Computed values

## B2 ScAg (Pm-3m)
MACE-MPA-0 (a learned potential that was trained on PBE), at its own relaxed structure and not DFT's results
formation energy: -0.29 eV per atom
experiment: formation enthalpy = -52.5 kJ/mol

## Bi3(TeO6)(BO3) (P63)
PBE results
formation energy: -1.43 eV per atom

## rock-salt silver fluoride
r²SCAN+D3 results
formation energy: -1.12 eV per atom
experiment: formation enthalpy = -204.6 kJ/mol (298 K)

## orthorhombic perovskite strontium plumbate
r2SCAN results
formation energy: -1.93 eV per atom
experiment: formation enthalpy = -949.4 kJ/mol, or -1.968 eV/atom (powder, 298.15 K, isoperibol solution calorimetry in 6M HCl)

## α-manganese sulfate
MS2 results
formation energy: -1.52 eV per atom
experiment: formation enthalpy = -1065.2 kJ/mol (orthorhombic)

## orthorhombic antimony selenide (Pnma)
r²SCAN0 results
formation energy: -0.28 eV per atom
experiment: formation enthalpy = -128.7 kJ/mol (298.15 K)

## rock-salt TaC (Fm-3m)
PBE results
formation energy: -0.59 eV per atom
experiment: formation enthalpy = -0.737 eV/atom (cubic face-centered)

## skutterudite EuRu4Sb12
BLYP results
formation energy: -0.19 eV per atom

## α-cesium antimony chloride (P321)
r²SCAN+rVV10, corrected for spin-orbit coupling results
formation energy: -1.71 eV per atom

## mullite-type BiMn2O5
PBE+U results
formation energy: -1.78 eV per atom

## hexagonal hafnium diboride
r²SCAN0 results
formation energy: -1.12 eV per atom
experiment: formation enthalpy = -336.1 kJ/mol, or -1.161 eV/atom (298 K)

## chalcopyrite-type zinc germanium phosphide
r2SCAN results
formation energy: -0.29 eV per atom
experiment: formation enthalpy = -0.251 eV/atom